Simulation summary

PBEsol run on N-niobium pentoxide, biaxial ε_∥ = -2%, (001) plane finished: volume = 13.6 A^3/atom [experimental value: unstrained Nb2O5 (C2/c): volume = 11.91 Å³/atom (diffraction)]
SevenNet-l3i5 (machine-learned potential) run on Cs2AgIrCl6 (space group Fm-3m, No. 225) finished: bulk modulus = 29 GPa
r2SCAN run on MnAu5 (space group C2/m, No. 12) finished: mass density = 16.70 g cm⁻³, average nearest-neighbor distance = 2.852 angstrom, unit-cell parameter a = 9.281 angstrom, cell length b = 4.002 angstrom, unit-cell edge length c = 5.879 angstrom, β (conventional cell) = 108.8 degrees
PET-OMat-S (machine-learned potential) run on Co2Ag2Sn3 (space group Amm2) finished: ΔH_f = 0.24 eV atom⁻¹
HSE06 run on YCoGa5 (space group P4/mmm, No. 123) finished: theoretical band gap = 0.00 eV [experimental value: band gap = 0 eV (a metal, no gap)]
r2SCAN run on Co3CuTi2 (space group P3m1, No. 156), at a pressure of 4.5 GPa finished: density of states N(E) averaged over approximately E_F ± 0.2 eV = 0.846 states/eV per atom, spin polarization around the Fermi energy = -40.77 %, max. atomic spin moment m_s = 1.747 μ_B
PBEsol run on Au2In2S3Te (space group C2, No. 5) finished: Voigt–Reuss–Hill shear modulus = 13.70 GPa, VRH-averaged elastic modulus E = 35.64 GPa, Voigt-Reuss-Hill Poisson ratio ν_VRH = 0.301, polycrystalline longitudinal sound velocity = 2.624 km/s, transverse sound velocity v_t of the polycrystalline aggregate = 1.401 km/s, Debye temperature from elastic wave velocities = 158.9 K
SOGGA run on La18Ir3CoNi2 (space group P-1, No. 2) finished: density of states N(E) averaged over approximately E_F ± 0.4 eV = 1.278 states/eV per atom